DFT results

In the lab, Ni3Al (Pm-3m) shows an ordered moment of 0.075 μB (cubic Cu3Au type (L1_2), for Ni, magnetisation). When γ′-Ni3Al is calculated with r2SCAN+SOC, the density of states within about 0.2 eV of the Fermi level is 0.588 states/eV per atom, the largest spin moment on one atom is 0.323 μB and the largest orbital moment on one atom, in size is 0.020 μB.

We ran HSE on Zr4Ta4ZnAu3 in I4mm and found that its volume is 19 Å³ per atom.

When In3GaSbPAs2 in Cm is calculated with LDA (remark: without LO-TO splitting), the top optical phonon is 318 cm⁻¹.

We ran RPA@r2SCAN on Sc2TeSe in R3m and found that its energy of formation is -1.5 eV per atom.

We ran SevenNet-l3i5 (machine-learned potential) on NaAu3ZrTe4 in P-43m and found that its energy of formation is -0.5 eV per atom.

When Ca4Si2Se7S in Pm is calculated with GGA-PBEsol, the mean electronic relative permittivity is 6.300 and the long-wavelength refractive index (mean over directions) is 2.510.

We ran LDA on Mg6TiO8 in Fm-3m (+0.75% uniaxial strain along [001]) and found that its energy relative to the unstrained cell is 0.376 meV/atom and its uniaxial stress, positive in tension is 1.644 GPa.

As measured, Li3Sb (Fm-3m) has a smallest direct gap of 3.1 eV (film, optical). We ran GGA-PBEsol on β-Li3Sb (+3% biaxial strain in the (001) plane, other dimensions held) and found that its calculated smallest direct gap is 2.056 eV.